[MACE-MPA-0 (machine-learned potential)] VNbS4 in Cmmm, +3% isotropic strain within the (001) plane: volume = 19.7 Å³/atom
[PBEsol] Ga3N2P in P3m1: volume = 14.0 Å³/atom
[LDA] Al3Ga2Sb3As2 in R3m: volume = 25.8 Å³/atom
[PET-OMat-S (machine-learned potential)] rutile TiO2, +1.2% isotropic strain within the (110) plane: volume = 10.9 Å³/atom; vs expt.: unstrained TiO2 (P42/mnm): volume = 10.41 Å³/atom (diffraction)
[PBE+D3(BJ)] CoSnH3 in Cmcm: volume = 10.0 Å³/atom
[PBE+D3(BJ)] InGa2As2Sb in P3m1, uniaxial [1-100] strain of -1.2%: volume = 27.2 Å³/atom
[r²SCAN] Ta3VO10 in Amm2: volume = 16.3 Å³/atom
[PET-OMAD-S (machine-learned potential)] Zn5S2SeTe2 in I-4m2: volume = 23.2 Å³/atom
[MACE-MPA-0+D3(BJ) (machine-learned potential)] TiSi2O6 in C2: volume = 14.4 Å³/atom
[r²SCAN] Ba3BPO7 in P63mc, -1.5% uniaxial strain along [0001]: volume = 16.0 Å³/atom
[PET-OMat-S (machine-learned potential)] LaBi2FeO6 in R3, at a pressure of 15 GPa: volume = 13.4 Å³/atom
[PET-OMat-S (machine-learned potential)] PbZnTe2 in R-3m, at a pressure of 1 GPa: volume = 28.7 Å³/atom